## Nb4InGaC2 (niobium indium gallium carbide) (space group No. 187)
DFT-LDA results
volume: 14.7 Å³/atom

## TiSSe (space group No. 24), uniaxially strained by +2% along [010]
DFT-LDA results
volume: 24.1 Å³/atom

## In7P2As3Sb2 (space group No. 8)
PET-OMat-S (machine-learned potential) results
volume: 30.5 Å³/atom

## Ti3Rh2Cu2Al (space group Pmm2)
GGA-PBEsol results
volume: 14.3 Å³/atom

## 2H-ScCuO2 (space group P63/mmc)
GGA-PBEsol results
volume: 12.5 Å³/atom
observed: volume = 12.78 Å³/atom (11 K, diffraction)

## CsBe4As3 (cesium beryllium arsenide) (space group No. 123)
GGA-PBEsol results
volume: 18.3 Å³/atom

## BaRuO3 (barium ruthenium oxide) (space group No. 11)
HSE06 hybrid DFT results
volume: 13.7 Å³/atom
observed: BaRuO3 (R-3m): volume = 13.78 Å³/atom (diffraction)

## NbV2Si (niobium vanadium silicide) (space group No. 40), +0.5% biaxial strain parallel to (100)
r2SCAN+SOC results
volume: 14.2 Å³/atom

## Co2Pd2Ni intermetallic (space group No. 107)
PET-OMat-S (machine-learned potential) results
volume: 12.7 Å³/atom

## Bi2O3 (bismuth oxide) (space group No. 159)
MACE-MPA-0 (machine-learned potential) results
volume: 17.1 Å³/atom
observed: Bi2O3 (P-421c): volume = 16.91 Å³/atom (diffraction)

## AgIn2F7 (silver indium fluoride) (space group No. 166), uniaxially strained by -1.5% along [0001]
HSE06 hybrid DFT results
volume: 13.5 Å³/atom

## TaAl6 intermetallic (space group No. 12)
GGA-PBEsol results
volume: 16.3 Å³/atom

## Ag3CuBr8 (silver copper bromide) (space group No. 166)
OFR2 results
volume: 24.5 Å³/atom

## Y6RuO12 (yttrium ruthenium oxide) (space group No. 148)
MACE-MPA-0 (machine-learned potential) results
volume: 13.8 Å³/atom

## Ta3Ti2W3 intermetallic (space group No. 71)
HISS results
volume: 16.8 Å³/atom

## CO2 phase III, +1.5% biaxial strain parallel to (010)
rVV10 results
volume: 14.2 Å³/atom
observed: unstrained CO2 (Pa-3): volume = 14.82 Å³/atom (150 K, diffraction)

## Cs2NaNF6 (space group No. 225)
WC results
volume: 15.5 Å³/atom

## InAgSe2 (indium silver selenide) (space group No. 113)
GGA-PBEsol results
volume: 23.0 Å³/atom
observed: InAgSe2 (I-42d): volume = 27.27 Å³/atom (diffraction)

## Hf2Sn3S6Se4 (space group No. 156), at a pressure of 3 GPa
HSE06+D3 results
volume: 22.1 Å³/atom

## ordered Ta0.125Nb0.875 (space group No. 139)
r2SCAN meta-GGA results
volume: 18.0 Å³/atom

## AgAl2S4 (silver aluminum sulfide) (space group No. 111), +1% biaxial strain parallel to (001)
PET-OMat-S (machine-learned potential) results
volume: 22.8 Å³/atom

## Zn4HfGeO8 (space group No. 12)
r2SCAN meta-GGA results
volume: 11.1 Å³/atom

## TaMn3Pd12 intermetallic (space group No. 123)
GGA-PBEsol results
volume: 14.5 Å³/atom

## Ti3Cu4 intermetallic (space group No. 139), uniaxially strained by -1.6% along [001]
GGA-PBEsol results
volume: 13.4 Å³/atom
observed: unstrained Ti3Cu4 (I4/mmm): volume = 13.86 Å³/atom (diffraction)